{"formula": "SrHfO3", "sg": "R3m", "xc": "LAK", "remark": "doubtful", "me* [m_e]": 0.50}
{"formula": "CdZn3O4", "sg": "P3m1", "xc": "MACE-MPA-0 (machine-learned potential)", "cell volume per atom [Å³/atom]": 13.5}
{"formula": "CsCl-type ruthenium monoaluminide", "observed": "volume = 13.39 Å³/atom (diffraction)", "xc": "SCAN", "cell volume per atom [Å³/atom]": 13.1}
{"formula": "ilmenite-type magnesium metasilicate", "case": "+1.5% (0001) biaxial strain", "xc": "PBEsol", "relative change in the (0001) interplanar spacing [%]": -0.665}